Calculated properties

NaCl-type SrSe by GW (G₀W₀@PBEsol) => calculated band gap 3.43 eV [measured: optical gap 3.73 eV (NaCl type, 300 K, absorption edge)]
rock salt BaO by SCAN => hole mass (harmonic mean over directions) 0.986 m_e
zinc blende HgTe by DFT (PBEsol) => volume 34.6 Å³/atom [measured: volume 34.01 Å³/atom (diffraction)]
cubic BN by DFT (PBEsol) => hole mass (harmonic mean over directions) 0.518 m_e
beta-cristobalite SiO2 [I-42d] by DFT (PBEsol) => formation energy -2.89 eV/atom [measured: SiO2 (alpha quartz, P3121): formation enthalpy -910.94 kJ/mol]
ZnSiN2 [R-3m], -0.8% (0001) biaxial strain by DFT (PBE) => hole mass (harmonic mean over directions) 0.674 m_e, energy relative to the unstrained cell 2.242 meV/atom, mean in-plane stress, positive in tension -4.975 GPa
TiPt2 [Cmmm], in the unit cell of TiAl2 by DFT (PBEsol) => calculated band gap 0.00 eV
ScAl2N3 [P3m1], on the lattice of GaAl2N3 by DFT (PBE) => hole mass (harmonic mean over directions) 1.742 m_e
2H-ZnSe, at p = 1 GPa by DFT (PBEsol) => lowest optical phonon at the zone centre (negative if imaginary) 52.65 cm⁻¹, mean lattice thermal conductivity at 300 K 16.80 W/(m K), lattice thermal conductivity across the c axis at 300 K 16.45 W/(m K), lattice thermal conductivity along the c axis at 300 K 17.49 W/(m K), mean lattice thermal conductivity at 300 K with a single isotope of each element 17.55 W/(m K) [measured: ZnSe (F-43m) at ambient pressure: thermal conductivity 19 W/(m K) (300 K), thermal conductivity 0.19 W/(cm K) (300 K, lattice part), thermal conductivity 18 W/(m K) (300 K, CVD material)]
ScYN2 [R3m] by DFT (PBEsol) => formation energy -1.61 eV/atom
NaYS2 [R-3m] by SCAN => volume 22.4 Å³/atom [measured: volume 22.49 Å³/atom (302 K, diffraction)]
rock salt TiC [Fm-3m] by r2SCAN meta-GGA => density of states within about 0.2 eV of the Fermi level 0.129 states/eV per atom, Drude plasma energy (mean over directions) 3.808 eV, resistivity times mean free path, ρλ (mean over directions) 23.39 10⁻¹⁶ Ω m²